Simulation summary

## MoTi₂CN₂ in P6̄m2, S_N defect, sublattice concentration 1/8
DFT (PBEsol) results
lattice constant a: 2.917 Å
lattice constant c: 8.399 Å
mean distance from the doped site to its 6 nearest neighbours: 2.307 Å
change in volume per atom: 4.037 %

## CuAg3Br4 in P-43m
PET-MAD-S 1.6+D3(BJ) (machine-learned potential) results
transverse speed of sound in a polycrystal: 0.708 km/s
elastic Debye temperature: 79.63 K

## zirconium niobium molybdenum nitride (Zr₂NbMoN₄) in Pmm2, Ta_Nb defect, sublattice concentration 1/4
r²SCAN+rVV10 results
substitution energy: 0.22 eV

## In2Ga4P3As3 in P1, Al substituting for In (next to 1 As and 3 P), 1 in 6
HSE06@PBE results
computed widest gap near the Fermi level: 1.595 eV
computed gap between filled and empty levels: 1.595 eV

## silver barium fluoride (AgBaF₃) in Pm3̄m
PW91 results
volume: 19.1 Å³ per atom

## magnesium cadmium tin oxide (MgCdSn₂O₆) in R3, Mgᵢ⁰ defect, 40-atom cell, μi = μi(pure element)
DFT-LDA results
remark: doubtful: it includes the strain energy of another functional's geometry
formation energy: -0.13 eV

## OsSbSe (010) in P2₁/c, 6.3-Å-thick slab
DFT (PBEsol) results
computed smallest direct gap: 0.326 eV

## cesium manganese phosphide (CsMn₂P₂) in I4/mmm
DFT-LDA results
density of states within about 0.2 eV of the Fermi level: 0.736 states/eV per atom
spin polarisation near the Fermi level: -64.50 %
largest spin moment on one atom: 1.662 μB
experiment: ordered moment 2.94 μB (for Mn, 3.5 K, neutron powder diffraction)

## rock-salt KF (001), 16.0-Å-thick slab
WC results
remark: doubtful: it includes the strain energy of another functional's geometry
surface energy: 0.17 J/m²

## zirconium tantalum niobium nitride (ZrTa₂Nb₃N₆) in Cm, Zr_Ta⁰ defect (site 1 of 2), calculated in a cell of 36 atoms
DFT (PBEsol) results
mean outward shift of the defect site's first shell of neighbours: 0.053 Å
largest shift of a host atom: 0.057 Å

## ordered GaSb₀.₂₅As₀.₇₅ in P4̄3m, Va_Sb⁰ defect, 32-atom cell, μi = μi(pure element)
WC results
remark: doubtful: it includes the strain energy of another functional's geometry
formation energy: 3.03 eV

## niobium tungsten molybdenum sulfide (NbWMo₂S₈) in P1
r²SCAN+rVV10 results
density of states within about 0.4 eV of the Fermi level: 0.225 states/eV per atom

## Zr2TiSnN4Cl4 in Fmm2, sheet, 3 layers
DFT-LDA results
computed band gap: 1.22 eV

## Ti2CrN3 in Immm, (010) surface, 6.3 Å film
DFT (PBEsol) results
magnetic moment: 0.37 μB per atom

## MnP-type PtGe (001), 12.1-Å-thick slab
DFT (PBEsol) results
work function: 4.64 eV

## α-Ga2O3 in R-3c, (0001) surface, 6.7 Å film
DFT (r2SCAN) results
ionization energy: 7.26 eV

## Mg₆SeSTe₄ in Cm
PET-OMat-S (machine-learned potential) results
formation energy: -0.94 eV per atom

## TiZrGe₂Si₂ (110) in F222, 4.4-Å-thick slab
DFT (PBE) results
density of states within about 0.2 eV of the Fermi level: 0.527 states/eV per atom

## niobium sulfide (NbS₂) in P4₂/mnm, (110) surface, 8.5-Å-thick slab
DFT (PBEsol) results
surface energy: 0.44 J/m²

## magnesium aluminum titanium nitride (MgAl₂TiN₄) in P6̄m2
PET-OMAD-S (machine-learned potential) results
bulk modulus: 187 GPa

## ordered In₀.₅Ga₀.₅Se in P6₃mc, 2D sheet, thickness of 2 layers
LDA+SOC results
remark: doubtful
ionization energy: 5.94 eV

## Y₂PS in P4/mmm
DFT-LDA results
computed band gap: 0.00 eV

## AlGaNAs (112̄0) in P3m1, 3.6-Å-thick slab
optB88-vdW results
electron affinity: 3.51 eV

## edgarbaileyite (Hg₆Si₂O₇), Zn_Hg defect (site 2 of 2), sublattice concentration 1/12
DFT (PBEsol) results
substitution energy: -0.73 eV